Computed values

Task: estimate the GGA-PBEsol result for ordered Cd0.4Hg0.6S0.6Se0.4 (Imm2) (+2.4% biaxial strain in the (001) plane, other dimensions held) (remark: without LO-TO splitting).
Answer: highest zone-center phonon 244 cm-1

Q: What does PET-OMAD-S (machine-learned potential) give for Sc6Sn2SiTe3 (C2/m) (at 0.5 GPa) (remark: without LO-TO splitting)?
A: The highest zone-center phonon is 317 cm-1.

When BaSi2 (orthorhombic, Pnma) is measured, the highest zone-centre phonon is 486 cm⁻¹ (film, Raman microscopy).
Q: What does GGA-PBEsol give for BaSi2 (P4332) (+1.2% biaxial strain in the (001) plane) (remark: without LO-TO splitting)?
A: The highest zone-center phonon is 365 cm-1.

Task: estimate the r2SCAN+D3(BJ) result for BiSbAlS4Br (Cm) (remark: without LO-TO splitting).
Answer: highest zone-center phonon 369 cm-1

Task: estimate the r2SCAN+D3(BJ) result for VSbO5 (P4/nmm) (remark: without LO-TO splitting).
Answer: highest zone-center phonon 996 cm-1

Task: estimate the HSE result for HfAuCu4 (F-43m) (at 2 GPa) (remark: without LO-TO splitting).
Answer: highest zone-center phonon 334 cm-1

Q: What does GGA-PBEsol give for Al3N2P (Imm2) (+0.8% biaxial strain in the (001) plane) (remark: without LO-TO splitting)?
A: The highest zone-center phonon is 650 cm-1.

Task: estimate the PET-OMat-S (machine-learned potential) result for Pb3SnO6 (R-3) (at 6 GPa) (remark: without LO-TO splitting).
Answer: highest zone-center phonon 660 cm-1

Task: estimate the GGA-PBEsol result for ordered In0.4Al0.6As0.8Sb0.2 (R3m) (remark: without LO-TO splitting).
Answer: highest zone-center phonon 360 cm-1

Task: estimate the MACE-MPA-0 (machine-learned potential) result for La3YAl4S12 (Pm) (remark: without LO-TO splitting).
Answer: highest zone-center phonon 332 cm-1

Task: estimate the GGA-PBEsol result for ordered MgSn0.5Si0.5N2 (I-42m) (-4.5% uniaxial strain along [100]) (remark: without LO-TO splitting).
Answer: highest zone-center phonon 783 cm-1

Task: estimate the GGA-PBEsol result for MgCdZn3O5 (R3m) (remark: without LO-TO splitting).
Answer: highest zone-center phonon 614 cm-1

Q: What does r²SCAN give for fluorite-type AuAl2 (-1.5% biaxial strain in the (111) plane) (remark: without LO-TO splitting)?
A: The highest zone-center phonon is 274 cm-1.

As measured, unstrained NiWO4 (wolframite, monoclinic, P2/c) has a highest zone-centre phonon of 891 cm⁻¹ (powder, Raman).
Task: estimate the GGA-PBEsol result for NiWO4 (P2/c) (+2% biaxial strain in the (001) plane, other dimensions held) (remark: not the ground state; without LO-TO splitting).
Answer: highest zone-center phonon 808 cm-1

Task: estimate the CHGNet 0.3.0+D3(BJ) (machine-learned potential) result for MgBe5S2Te4 (P3m1) (-1.5% uniaxial strain along [0001]) (remark: without LO-TO splitting).
Answer: highest zone-center phonon 670 cm-1

Task: estimate the r²SCAN result for ordered Cd0.4Zn0.6Te (I-4m2) (+3.6% shear strain between [100] and [001]) (remark: without LO-TO splitting).
Answer: highest zone-center phonon 189 cm-1

When unstrained BeO (bromellite, P63mc) is measured, the highest zone-centre phonon is 1097 cm⁻¹ (Raman).
Q: What does r2SCAN+D3(BJ) give for beta-BeO (+3% biaxial strain in the (110) plane) (remark: without LO-TO splitting)?
A: The highest zone-center phonon is 962 cm-1.

Q: What does MACE-MPA-0 (machine-learned potential) give for Ba3GeS4O (R3m) (remark: without LO-TO splitting)?
A: The highest zone-center phonon is 640 cm-1.

Q: What does GGA-PBEsol give for Ga2AlPTe3 (Cm) (remark: without LO-TO splitting)?
A: The highest zone-center phonon is 382 cm-1.

Q: What does r²SCAN give for rock-salt TiC (+1% uniaxial strain along [111]) (remark: without LO-TO splitting)?
A: The highest zone-center phonon is 514 cm-1.

Task: estimate the SevenNet-l3i5 (machine-learned potential) result for Na2Au2SnPbO4 (C2) (on the lattice of Ag2Au2SnPbO4) (remark: without LO-TO splitting).
Answer: highest zone-center phonon 556 cm-1

Task: estimate the r²SCAN result for LaAg2Al2 (I4/mmm) (+1% uniaxial strain along [110]) (remark: without LO-TO splitting).
Answer: highest zone-center phonon 337 cm-1

Task: estimate the rVV10 result for ordered Al0.5Ga0.5S (Cm) (remark: without LO-TO splitting).
Answer: highest zone-center phonon 452 cm-1

Q: What does DFT-LDA give for LiCu3 (Pm-3m) (remark: without LO-TO splitting)?
A: The highest zone-center phonon is 446 cm-1.